Computed values

- ordered YTa$_{0.5}$Nb$_{0.5}$O$_4$ (C2, No. 5): MACE-MPA-0 (machine-learned potential) (remark: without LO-TO splitting) highest-frequency Γ mode without LO–TO splitting 775 cm-1
- In$_2$Ga$_2$NSb$_3$ (R3m, No. 160): MACE-MPA-0 (machine-learned potential) (remark: without LO-TO splitting) highest-frequency Γ mode without LO–TO splitting 516 cm-1
- magnesium lanthanum tantalum nitride Mg$_2$LaTaN$_4$ (I-4m2, No. 119): PET-OMat-S (machine-learned potential) (remark: without LO-TO splitting) highest-frequency Γ mode without LO–TO splitting 623 cm-1
- ordered Mg$_{0.5}$Hg$_{0.5}$S (P4/mmm, No. 123): PET-OMat-S (machine-learned potential) (remark: without LO-TO splitting) highest-frequency Γ mode without LO–TO splitting 262 cm-1
- Zr2TiSe6 (P-3m1): MACE-MPA-0 (machine-learned potential) (remark: without LO-TO splitting) highest-frequency Γ mode without LO–TO splitting 210 cm-1
- B1 AlN, -0.8% (111) biaxial strain: PBE+D2 (remark: without LO-TO splitting) highest-frequency Γ mode without LO–TO splitting 480 cm-1; vs experiment: AlN (F-43m): highest zone-centre phonon = 646 cm⁻¹ (film, infrared spectroscopic ellipsometry)
- ordered Ba$_{0.5}$Ca$_{0.5}$SnO$_3$ (P4/mmm, No. 123): MACE-MPA-0 (machine-learned potential) (remark: without LO-TO splitting) highest-frequency Γ mode without LO–TO splitting 746 cm-1
- ReAu2Cl6 (R-3): rVV10 (remark: not the ground state; without LO-TO splitting) highest-frequency Γ mode without LO–TO splitting 319 cm-1
- wurtzite Si$_{0.5}$Ge$_{0.5}$ (P6$_3$mc, No. 186): DFT-PBEsol (remark: without LO-TO splitting) highest-frequency Γ mode without LO–TO splitting 404 cm-1; vs experiment: Si0.5Ge0.5 (diamond-type random alloy, Fd-3m): highest zone-centre phonon = 490 cm⁻¹ (film, 300 K, Raman scattering)
- MgCd$_2$TeO$_6$ (Fm-3m, No. 225): DFT-r2SCAN (remark: without LO-TO splitting) highest-frequency Γ mode without LO–TO splitting 871 cm-1
- titanium tin sulfide TiSnS$_4$ (P-3m1, No. 164), +2.4% (0001) biaxial strain: optB86b-vdW (remark: without LO-TO splitting) highest-frequency Γ mode without LO–TO splitting 349 cm-1
- w-BN, -2.25% (0001) biaxial strain: DFT-r2SCAN (remark: without LO-TO splitting) highest-frequency Γ mode without LO–TO splitting 1173 cm-1; vs experiment: unstrained BN (hexagonal, AA' stacking, P63/mmc): highest zone-centre phonon = 1366 cm⁻¹ (Raman spectroscopy)
- ordered Ga$_{1.5}$Al$_{0.5}$AsBi (Cm, No. 8): DFT-r2SCAN (remark: without LO-TO splitting) highest-frequency Γ mode without LO–TO splitting 347 cm-1
- R8 Si (R-3, No. 148), +1% [0001] uniaxial strain, lateral dimensions fixed: SCC-DFTB (tight binding) (remark: without LO-TO splitting) highest-frequency Γ mode without LO–TO splitting 481 cm-1; vs experiment: unstrained Si (diamond, Fd-3m): highest zone-centre phonon = 15.56 THz (Raman spectroscopy)
- strontium magnesium molybdenum oxide Sr$_2$MgMoO$_6$ (I4/m, No. 87), -1.2% axial strain in the [100] direction: DFT-PBEsol (remark: without LO-TO splitting) highest-frequency Γ mode without LO–TO splitting 811 cm-1
- Ga$_3$AsSb$_2$ (I-4m2, No. 119): DFT-PBE (remark: without LO-TO splitting) highest-frequency Γ mode without LO–TO splitting 233 cm-1
- orthorhombic Ca$_2$Si: DFT-PBEsol (remark: without LO-TO splitting) highest-frequency Γ mode without LO–TO splitting 264 cm-1
- ordered Mg$_{0.25}$Zn$_{0.75}$O (P3m1, No. 156), +1.2% (11-20) biaxial strain: DFT-PBEsol (remark: without LO-TO splitting) highest-frequency Γ mode without LO–TO splitting 577 cm-1
- AsPO$_5$ (Cc, No. 9): MACE-MPA-0 (machine-learned potential) (remark: without LO-TO splitting) highest-frequency Γ mode without LO–TO splitting 1243 cm-1
- zinc-blende ZnS (F-43m), -1.5% biaxial strain in the (110) plane: DFT-PBEsol (remark: without LO-TO splitting) highest-frequency Γ mode without LO–TO splitting 291 cm-1; vs experiment: unstrained ZnS (F-43m): highest zone-centre phonon = 278 cm⁻¹ (at 16 K, by Raman scattering)
- NaCl-type BaO, at a pressure of 1 GPa: PET-MAD-S 1.6+D3(BJ) (machine-learned potential) (remark: without LO-TO splitting) highest-frequency Γ mode without LO–TO splitting 130 cm-1; vs experiment: BaO (Fm-3m) at ambient pressure: highest zone-centre phonon = 146 cm⁻¹ (infrared TO mode)
- full-Heusler Co$_2$FeSi: MACE-MPA-0 (machine-learned potential) (remark: without LO-TO splitting) highest-frequency Γ mode without LO–TO splitting 290 cm-1
- ordered Ga$_{0.5}$Al$_{0.5}$N (R-3m, No. 166), at a pressure of 6 GPa: DFT-PBEsol (remark: without LO-TO splitting) highest-frequency Γ mode without LO–TO splitting 705 cm-1
- RbAgI2 (P-3m1): PET-OMat-S (machine-learned potential) (remark: without LO-TO splitting) highest-frequency Γ mode without LO–TO splitting 89 cm-1